DFT (PBEsol) gives HfVTiN3 in P-3m1 (P-3m1 order with 33% unlike pairs) a heat of formation of -1.66 eV/atom.

DFT (LDA) predicts that TaMnRuAl in F-43m (-1% biaxial strain in the (001) plane) has an atomic volume of 13.3 Å³ per atom.

DFT (LDA) predicts that delta-WN in P-6m2 (-1.6% uniaxial strain along [1-100]) has an atomic volume of 9.9 Å³ per atom. Experimentally, unstrained WN (P-6m2) has a volume of 10.23 Å³/atom (diffraction).

hybrid DFT (HSE06) predicts that a sheet of ScTeCl has an E_vac − E_VBM of 7.51 eV.

DFT (r2SCAN) gives K2SnF6 in Fm-3m an atomic volume of 16.5 Å³ per atom.

MACE-MPA-0+D3(BJ) (machine-learned potential) gives trigonal CaP2Zn2 in P-3m1 an atomic volume of 18.6 Å³ per atom. Experiment gives CaP2Zn2 (P-3m1) a volume of 19.31 Å³/atom (diffraction).

DFT (PBEsol) gives tetragonal Al5CoNi4 in P4/mmm ([100] axis strained uniaxially by +1%) an atomic volume of 11.7 Å³ per atom.

DFT (PBEsol) predicts that tetragonal CdH2Li in P4/mmm (at p = 10 GPa) has a DOS within ~0.2 eV of EF of 0.148 states/eV per atom and a mean Fermi velocity ⟨vF⟩ of 9.885 10⁵ m/s.